DFT results

GaZnTiHf [#119] / WC / density of states within about 0.4 eV of the Fermi level 0.782 states/eV per atom
wurtzite-stannite ZnAg2SiS4, Ge substitutional on Si, 1 in every 4 substituted / r2SCAN+D3(BJ)-ATM / substitution energy 1.06 eV
Hg2Zn3Se4Te [R3m], (010) surface, 4.2 Å film / HSE03 / calculated band gap 2.31 eV
Zr2TiN [P63/mmc], (11-20) surface, 6.3 Å film / HSE06 / density of states within about 0.2 eV of the Fermi level 0.746 states/eV per atom
LuAgTe2 [P-3m1] / HSE06 / calculated band gap 1.34 eV
BaPt4In6 [I-42m], (001) surface, 14.9 Å film / HSE12 / density of states within about 0.2 eV of the Fermi level 0.382 states/eV per atom
L12 Cu3Au [#221], Ga substitutional on Au, 1 in every 8 substituted / HSE06 / density of states within about 0.4 eV of the Fermi level 0.238 states/eV per atom
Cu3Ag(001) slab [#74], 7.4 Å slab / r2SCAN / mean distance to the nearest neighbour 2.521 Å / distance between the film's outermost nuclei 5.612 Å / shortest distance between two atoms 2.466 Å
Mn3Si4(001) slab [#139], 9.2 Å slab / HSE06 / density of states within about 0.2 eV of the Fermi level 0.258 states/eV per atom / spin polarisation near the Fermi level -26.11 % / largest spin moment on one atom 1.052 μB
cesium calcium bromide(100) slab [#63], 6.4 Å slab / HSE06 / calculated smallest direct gap 4.172 eV
AuCsSe3 [#15] / r2SCAN+rVV10 / volume 31.0 Å³ per atom [experiment: volume = 31.67 Å³/atom (diffraction)]
Al2Ir(001) slab [#63], 23.1 Å slab / PBEsol / calculated band gap 0.00 eV
Y8CuAu5Zn2 [I4/mmm] / MACE-MPA-0 (machine-learned potential) / energy of formation -0.67 eV per atom
Sc5Te4 [#87], neutral He interstitial defect, cell size N_atoms = 27 / r2SCAN / largest shift of a host atom 0.058 Å
Ta3Au2 [I4/mmm], neutral Ta vacancy (next to 2 Au and 12 Ta), 25-atom cell, Ta-rich / PBEsol / defect formation energy 3.26 eV
Sn2Zn3Ni2 [#194] / r2SCAN / density of states within about 0.4 eV of the Fermi level 0.263 states/eV per atom
hexagonal Ge2Bi2Te5, P substitutional on Te (next to 3 Bi and 3 Ge), 1 in every 20 substituted / rev-vdW-DF2 / calculated widest gap near the Fermi level 0.592 eV / calculated gap between filled and empty levels 0.000 eV
ScTbGe, (001)-oriented film, ca. 8 Å thick, outermost terbium exchanged for yttrium / r2SCAN / calculated band gap 0.00 eV
Ag2S3(100) slab [#43], 6.0 Å slab / r2SCAN / ionization potential 5.76 eV
AlZr2N [#166] / PBEsol / volume 16.1 Å³ per atom
AlCuIrTi(110) slab [#216], 10.7 Å slab / HISS+SOC (remark: doubtful: it includes the strain energy of another functional's geometry) / surface energy 1.95 J/m²
Sn3Pd2RuMg3 [#189] / PBEsol / bulk modulus 101 GPa
Ga5RhZr3 [#157], neutral Rh interstitial, 27-atom supercell, referenced to the pure elements / r2SCAN+rVV10 / defect formation energy 2.37 eV
CuPdPt2Sc4 [#166], Ga substitutional on Pt, 1 in every 8 substituted / r2SCAN (remark: doubtful) / substitution energy 1.32 eV
Ta4TiC5 [R-3m], Hf substituting for Ta (site 2 of 2), 1 in 16 / PBEsol / substitution energy -0.79 eV
W4Ti3HfAs8 [#8] / r2SCAN / density 10.09 g/cm³ / mean distance to the nearest neighbour 2.525 Å / lattice constant a 12.31 Å / lattice constant b 6.884 Å / lattice constant c 8.895 Å / β of the conventional cell 133.6 °
Cu2NbZrSi4 [#99], neutral Si on the Cu site, cell size N_atoms = 32 / r2SCAN / mean outward shift of the defect site's first shell of neighbours 0.021 Å / largest shift of a host atom 0.121 Å
PtGaGe [F-43m], neutral Ge-on-Pt antisite, 24-atom cell / SCAN+rVV10 / density of states within about 0.4 eV of the Fermi level 0.291 states/eV per atom
CuNi [#194] / BEEF-vdW / density of states within about 0.4 eV of the Fermi level 1.097 states/eV per atom
ZrNbAl4 [F-43m], Hf substituting for Zr, 1 in 4 / WC / density of states within about 0.4 eV of the Fermi level 0.435 states/eV per atom
AlIn2As3 [#20] / r2SCAN / mean electron mass 0.06 electron masses
Hf2CS [#160] / r2SCAN / lattice constant a 3.360 Å / lattice constant c 18.22 Å